Simulation summary

Crystal & Space group & Case & lab value & Theory & Remark & Result \\
\hline
SnSi$_5$N$_8$ & #6 & under +4.5% shear between [010] and [001] & - & GW (G0W0@r2SCAN) & - & calculated band gap 5.06 eV \\
FrAgCu$_2$S$_2$ & #15 & ordered C2/c structure & - & PET-MAD-S 1.6 (machine-learned potential) & doubtful: it relaxed to a cell whose proportions differ from the given one's by over 8% & ΔH$_f$ -0.56 eV atom⁻¹ \\
SrTa$_2$P$_2$O$_{11}$ & #8 & - & - & PBEsol & - & CBM effective mass 0.90 m_0 \\
NaMg$_2$AlSeS$_3$ & #8 & (010) biaxial strain, ε$_∥$ = +2%, ε$_⊥$ = 0 & - & HSE06+BSE & - & RI at 589 nm (incl. excitons) 2.309 \\
Li$_7$Pt$_2$ & #162 & - & - & LDA & - & volume per atom 14.4 Å3/atom \\
CoSb2MnO6 & C2/c & - & - & r2SCAN & - & maximum atom-resolved spin moment 2.990 Bohr magnetons \\
TiSn3SSe7 & P3m1 & - & - & N12 & doubtful: the gap is so narrow that the bands may be crossed or inverted & calculated direct gap E$_g$,dir 0.235 eV \\
MoSn$_2$S$_2$Se$_4$ & #156 & at 1.5 GPa & - & HSE06 & - & calculated band gap 0.00 eV \\
AuCu3-type PuAl$_3$ & - & - & - & PBEsol & - & volume per atom 18.6 Å3/atom \\
Li$_5$AsO$_5$ & #12 & - & - & PBEsol+D3(BJ) & - & calculated direct gap E$_g$,dir 3.264 eV \\
ZrCo$_5$NiGe$_6$ & #35 & biaxial ε$_∥$ = +1%, (010) plane & - & r2SCAN & - & longest Ge bond length in the first coordination shell 2.666 Å; (010) out-of-plane strain -0.770 % \\
NbIrGe & #111 & - & - & optB86b-vdW & doubtful: it includes the strain energy of another functional's geometry & ΔH$_f$ -0.34 eV atom⁻¹ \\
Ag2MnWO6 & R3 & - & - & PBE0-1/3 & - & calculated band gap 4.01 eV \\
CoPt7 & I4/mmm & +0.8% biaxial strain in the (001) plane & - & PBEsol & - & cell length a 3.903 Å; length of lattice vector c 15.37 Å; density 20.20 g/cm³; mean distance to the closest neighbouring atom 2.706 Å; shortest Co–X distance (X in the first shell) 2.688 Å; longest Co bond length in the first coordination shell 2.760 Å \\
UFeAl & #189 & - & - & r2SCAN & doubtful & volume per atom 17.1 Å3/atom \\
CsRbMgH$_4$ & #63 & - & - & r2SCAN & - & ΔH$_f$ -0.32 eV atom⁻¹ \\
HfNbInC & P-3m1 & - & - & r2SCAN+SOC & - & electronic density of states near the Fermi level (within about 0.2 eV) 0.280 states/eV per atom \\
Hf$_5$Os$_4$Co & #123 & biaxial ε$_∥$ = -3%, (001) plane & - & SevenNet-l3i5 (machine-learned potential) & - & total energy per atom referenced to zero strain 18.37 meV per atom; ⟨σ$_∥$⟩ (tension positive) -6.027 GPa \\
ZrMn$_6$Ge$_6$ & #191 & 120-degree spin ordering & ZrMn6Ge6 (P6/mmm): ordered moment = 2.06 μB (for Mn, 300 K, neutron powder diffraction) & WC & - & electronic density of states near the Fermi level (within about 0.4 eV) 0.951 states/eV per atom; maximum atom-resolved spin moment 2.025 Bohr magnetons; energy relative to the solution from a ferromagnetic initial guess 188.5 meV per Mn atom \\
MgZr3N4 & Pm-3m & - & - & PET-OMat-S (machine-learned potential) & without LO-TO splitting & highest-frequency Γ mode without LO–TO splitting 505 cm-1 \\
Ti$_2$Fe$_2$Rh$_2$GaAl & #115 & - & - & r2SCAN+rVV10 & doubtful: the gap is so narrow that the bands may be inverted & CBM effective mass 0.79 m_0 \\
CoPt2Ni9 & P-3m1 & -0.5% biaxial strain in the (0001) plane & - & r2SCAN & - & electronic density of states near the Fermi level (within about 0.4 eV) 0.907 states/eV per atom; spin polarization near E$_F$ -66.41 %; maximum atom-resolved spin moment 2.002 Bohr magnetons; total energy per atom referenced to zero strain 0.854 meV per atom; ⟨σ$_∥$⟩ (tension positive) -2.321 GPa \\
Ga$_2$Te$_3$ & #169 & - & Ga2Te3 (F-43m): band gap = 1.1 eV (298 K) & HSE06 & - & calculated band gap 1.44 eV \\
Zr$_3$Ta$_3$Si$_4$ & #38 & - & - & MS1 & - & electronic density of states near the Fermi level (within about 0.2 eV) 0.319 states/eV per atom \\
FeGeO$_2$ & #129 & - & - & r2SCAN+rVV10 & not the ground state & total magnetic moment per atom 1.00 Bohr magnetons per atom \\
PbMg$_2$Cl$_6$ & #162 & - & - & MACE-MPA-0 (machine-learned potential) & - & elastic tensor component C$_{44}$ 17.44 GPa; ν (Hill average) 0.298; polycrystalline longitudinal elastic wave velocity v$_l$ 3.916 km/s; aggregate shear-wave velocity V$_S$ 2.099 km/s; θ$_D$ from elastic constants 235.1 K \\
PdS & #194 & biaxial ε$_∥$ = +2%, (0001) plane & - & PBEsol & doubtful & average Fermi velocity 3.724 10⁵ m/s \\
CaAgCl$_6$ & #166 & - & - & LDA & - & lowest ω$_{opt}$(Γ) (< 0 if imaginary) -46.28 cm-1 \\
Pb$_2$La$_2$ZnW$_2$O$_{12}$ & #148 & - & - & r2SCAN & - & directionally averaged hole effective mass (harmonic mean) 1.433 m_0 \\
PbCoS$_2$ & #129 & antiferromagnetic order between adjacent (110) planes & - & GAM & doubtful: it includes the strain energy of another functional's geometry & energy relative to the ferromagnetically initialized state -51.53 meV per Co atom \\
KNaBeGeCl$_6$ & #146 & - & - & revM06 & - & calculated direct gap E$_g$,dir 6.935 eV \\
C2HgN2Se2 & C2/m & at 2 GPa & - & HSE06+D3 & - & longest C bond length in the first coordination shell 1.164 Å; ΔV/V$_0$ -13.41 % \\